## rhombohedral Ba2LaRuO6 (R-3)
optB88-vdW results
remark: not the ground state
largest atomic spin magnetic moment: 1.967 Bohr magnetons
experimental value: Ba2LaRuO6 (P-1): ordered moment 1.96 μB (powder, for Ru, neutron diffraction)

## TiMnGaC (P63mc), (10-10) surface, 5.1 Å film
PBEsol results
remark: doubtful
largest atomic spin magnetic moment: 1.756 Bohr magnetons